* MgCd3S4 (space group R3m), -3% biaxial strain in the (10-10) plane: HSE average volume per atom 24 Å3/atom
* intermetallic Co3CuAl2 (space group P4mm, no. 99), biaxial ε∥ = +3%, (001) plane: GGA-PBEsol average volume per atom 12 Å3/atom
* ZrSi2 (zirconium silicide) (space group Cmcm, no. 63): HSE average volume per atom 17 Å3/atom [lab value: volume 16.79 Å³/atom (diffraction)]
* half-Heusler PtTiGe (space group F-43m, no. 216), biaxial ε∥ = -1.5%, (110) plane: GGA-PBEsol average volume per atom 17 Å3/atom
* Ba2LaTaO6 (barium lanthanum tantalum oxide) (space group R-3, no. 148), uniaxial [1-100] strain of +1.6%: MACE-MPA-0 (machine-learned potential) average volume per atom 17 Å3/atom
* YCu3As2 (yttrium copper arsenide) (space group P-3m1, no. 164): r²SCAN average volume per atom 16 Å3/atom
* B3 BeSe: HSE average volume per atom 17 Å3/atom
* FrCsRhF5 (francium cesium rhodium fluoride) (space group Pmmm, no. 47): HSEsol average volume per atom 22 Å3/atom